Cs4Li4PoTe3 (space group I4mm, no. 107) was studied in GGA-PBEsol, where its incompressibility equals 17 GPa. Hf2Mo3Pt (space group R-3m) (on the lattice of Hf2Ta3Pt) was studied in HSEsol, where its theoretical energy gap equals 0.00 eV. AgLi2PS4 (space group I-42m, no. 121) was studied in r²SCAN, where its wavenumber of the lowest-lying optical phonon at the Brillouin zone centre (negative if imaginary) equals 52.37 cm⁻¹, its average high-frequency dielectric constant equals 4.870, its n∞ (orientational average) equals 2.207 and its linear birefringence (e-ray index minus o-ray index) equals -0.182. zinc blende AlN (-1% uniaxial strain parallel to [110]) was studied in r²SCAN, where its volume equals 10.4 Å^3/atom. In experiments on unstrained AlN (P63mc), the volume is 10.43 Å³/atom (diffraction). Within GGA-PBEsol, As2Ga2InP (space group Cm, no. 8) is found to have an incompressibility of 68 GPa. TiFe5 (space group F-43m) (at 5 GPa) was studied in r²SCAN (remark: doubtful), where its unit-cell edge length a equals 6.678 angstrom, its ρ_calc equals 7.294 g/cm³, its ⟨dNN⟩ equals 2.493 angstrom and its average Ti-site bond length (16 nearest neighbors) equals 2.800 angstrom. Within rSCAN, MoP4 (space group C2/m) (remark: doubtful: it includes the strain energy of another functional's geometry) is found to have a ΔHf of -0.34 eV/atom. Within SOGGA11, ScAg5 (space group P-62m) is found to have a ΔHf of -0.12 eV/atom. Within LDA, VGeSb (space group I4mm) is found to have a wavenumber of the lowest-lying optical phonon at the Brillouin zone centre (negative if imaginary) of 140.9 cm⁻¹. TaWNb2C4 (space group P3m1) was studied in HSE, where its electronic density of states near the Fermi level (within about 0.2 eV) equals 0.492 states/eV per atom. Ca5SSeTe3 (space group Cm, no. 8) was studied in GGA-PBEsol, where its vt (polycrystal) equals 2.677 km/s and its θD from elastic constants equals 290.5 K. Within PBEsol+D3(BJ), Rb2BeO2 (space group I4/mmm) is found to have a CBM effective mass of 0.43 m_e.